{"formula": "CeRu4P12", "sg": "Im-3", "measured": "a = 8.038 Å (X-ray diffraction)", "xc": "revTPSS", "lattice constant a [Å]": 8.021}